Simulation summary

BeO [P42/mnm], +4.5% uniaxial strain along [100], other dimensions held / HSE06 / calculated lowest direct bandgap: 8.772 eV [experimental value: unstrained BeO (wurtzite, P63mc): band gap = 10.6 eV]
ordered Mg0.5Cd0.25Zn0.25O [Amm2] / r2SCAN+rVV10 / electron effective mass: 0.27 m₀
TlNaS [P3m1] / PET-OMat-S (machine-learned potential) (remark: without LO-TO splitting) / highest Γ-point phonon frequency: 196 cm⁻¹
RuRbKSe2Cl4 [I-4m2] / r2SCAN+D3(BJ) (remark: doubtful: the gap is so narrow that the bands may be inverted) / direction-averaged hole mass mh (harmonic mean): 0.565 m₀
Zn5HgS4Te2 [Cm] / HSE06 / calculated lowest direct bandgap: 1.459 eV
AgCd2AlTe4 [I-42m], at 1.5 GPa / PBEsol / softest optical mode frequency at q = 0 (negative if unstable): 28.18 cm⁻¹
GaAg2EuGe [I4mm] / PBEsol / elastic stiffness constant C13: 68.91 GPa / elastic stiffness constant C33: 124.2 GPa / elastic stiffness constant C44: 38.56 GPa / largest atomic spin magnetic moment: 6.738 μ_B / νH: 0.315 / speed of sound (longitudinal, polycrystalline): 3.799 km/s
Ir7NiTa4 [C2/m], +1% biaxial strain in the (001) plane / PET-OMat-S (machine-learned potential) (remark: without LO-TO splitting) / highest Γ-point phonon frequency: 189 cm⁻¹
ZnAgAu2Ti2Mg2 [P-4m2] / PET-MAD-S 1.6 (machine-learned potential) / bulk modulus B0: 100 GPa
ordered AlP0.4As0.6 [R3m] / PET-MAD-S 1.6 (machine-learned potential) / bulk modulus B0: 72 GPa
TiPt2Ga [P63/mmc] / optB88-vdW / enthalpy of formation: -0.80 eV per atom
Sc3Ge [Pm-3m] / mBEEF / average DOS within approximately ±0.2 eV of the Fermi level: 1.860 states/eV per atom / average Fermi velocity: 2.055 10⁵ m/s